1. Ti2HfCN2 in Imm2, (010) surface, 8.7 Å film: PBE electronic DOS in a window of about ±0.2 eV centered on the Fermi energy 0.285 states/eV per atom
2. Cd2SSe in R3m, No. 160, neutral point defect Se_{S}, 28-atom supercell, referenced to the pure elements: MACE-MPA-0 (machine-learned potential) defect formation energy -0.01 eV
3. AlBN2 in Cm, (010) surface, 6.7 Å film: PBEsol ionisation energy 4.90 eV
4. Mo3W in R-3m, No. 166, (0001) surface plane, thickness t = 4.6 Å: PBE (remark: doubtful) electronic DOS in a window of about ±0.2 eV centered on the Fermi energy 0.709 states/eV per atom
5. InSb3Se2Te4 in Pm, sheet, 1 layer: r2SCAN+D4 (remark: doubtful: it includes the strain energy of another functional's geometry) enthalpy of formation -0.19 eV atom⁻¹
6. ZnMgGeO4 in Imma, No. 74, point defect Cu_{Zn}, substituted fraction x = 1/4: r2SCAN substitution energy E_sub 2.11 eV
7. SnO2 in P3121, No. 152, (10-10) surface plane, thickness t = 10.6 Å: PBEsol mean nearest-neighbour distance 1.977 Å, geometric slab thickness excluding atomic radii 8.581 Å, minimum nearest-neighbour distance 1.927 Å
8. In2SeS in Pmn21, No. 31, neutral point defect Se_{In} (next to 1 In and 3 S), 32-atom supercell, referenced to the pure elements: r2SCAN+D3(BJ) (remark: doubtful: it includes the strain energy of another functional's geometry) defect formation energy 2.87 eV
9. Ba2AlTaO6 in P4/mmm, neutral Ta vacancy, 40-atom cell: revPBE net spin magnetization integrated over the cell 5 μB, max. atomic spin moment m_s 0.583 μB
10. Zn3MgO4 in Pm-3m, No. 221: SevenNet-l3i5+D3(BJ) (machine-learned potential) cell volume per atom 9.8 A^3/atom
11. Nb3Zr2Si2N3 in Cm, No. 8: r2SCAN calculated E_g 0.00 eV
12. Zn3Mg3Se5O in R3, No. 146, neutral point defect Va_{Zn} (site 1 of 3), 24-atom supercell, referenced to the pure elements: PET-OMat-S+D3(BJ) (machine-learned potential) defect formation energy 3.24 eV
13. SnSiGe2 in P-4m2: r2SCAN K_0 67 GPa
14. MnV2 in P-3m1, No. 164, (0001) surface plane, thickness t = 13.0 Å: LDA (remark: doubtful: it includes the strain energy of another functional's geometry) surface energy γ 3.29 J/m²
15. CuCo in P-6m2, No. 187, (11-20) surface plane, thickness t = 7.4 Å: PBE work function Φ 3.86 eV
16. GeSb2Se4 in R3m: LDA (remark: doubtful: the gap is so narrow that the bands may be inverted) CBM effective mass 0.14 m₀
17. RuB2 in Pmmn, (100) surface, 7.1 Å film: r2SCAN mean nearest-neighbour distance 1.881 Å, geometric slab thickness excluding atomic radii 5.572 Å, minimum nearest-neighbour distance 1.712 Å
18. ZrRbCsCl6 in F-43m, No. 216: PET-OMat-S (machine-learned potential) K_0 11 GPa
19. ZnIn2S4 in I41/amd, Li substituting for Zn, 1 in 4: r2SCAN (remark: doubtful: it includes the strain energy of another functional's geometry) substitution energy E_sub 0.30 eV
20. rutile IrO2, point defect Sn_{Ir}, substituted fraction x = 1/8: PBEsol electronic DOS in a window of about ±0.4 eV centered on the Fermi energy 0.450 states/eV per atom
21. ZrSi2-type HfSi2, (001) surface plane, thickness t = 9.1 Å: PBEsol electronic DOS in a window of about ±0.2 eV centered on the Fermi energy 0.292 states/eV per atom
22. TaTiC2 in R-3m, No. 166: PBEsol cell volume per atom 10.4 A^3/atom
23. CsCl-type LaMg, (110) surface plane, thickness t = 11.2 Å: PBE electronic DOS in a window of about ±0.2 eV centered on the Fermi energy 1.150 states/eV per atom
24. rock salt RbF, (001) surface plane, thickness t = 23.0 Å: LDA (VWN) calculated E_g 5.00 eV; vs lab value: bulk RbF (rock salt, Fm-3m): band gap = 10.3 eV (mostly low-temperature values)
25. rock salt NaH, neutral point defect Li_{i}, 32-site supercell, μ_H at the H-rich limit: MACE-MPA-0 (machine-learned potential) defect formation energy 0.54 eV
26. AlInCdO4 in R3m, No. 160: PBE a 3.362 Å, c lattice constant 27.27 Å
27. MoCrW2O12 in Imm2, No. 44: r2SCAN ρ 5.300 g/cc, mean nearest-neighbour distance 1.767 Å, a 7.346 Å, length of lattice vector b 7.369 Å, c lattice constant 8.191 Å, average distance d_avg from Mo to the 5 nearest atoms 1.854 Å
28. NbHfCN in P3m1, No. 156, (11-20) surface plane, thickness t = 4.6 Å: PBEsol electronic DOS in a window of about ±0.2 eV centered on the Fermi energy 0.753 states/eV per atom
29. rhombohedral WS2, two-dimensional crystal, 3 monolayers: LDA calculated minimum vertical band gap 1.735 eV; vs lab value: bulk WS2 (3R, R3m): smallest direct gap = 2.06 eV (77 K, A exciton transition energy, exciton binding not added)
30. beta-Lu2Si2O7: PET-OMat-S (machine-learned potential) cell volume per atom 12.7 A^3/atom; vs lab value: volume = 12.51 Å³/atom (293 K, diffraction)
31. VHfSi4 in Amm2, No. 38: PBE electronic DOS in a window of about ±0.2 eV centered on the Fermi energy 0.608 states/eV per atom
32. γ-AlLiO2, (001) surface plane, thickness t = 7.8 Å: PBE ionisation energy 6.29 eV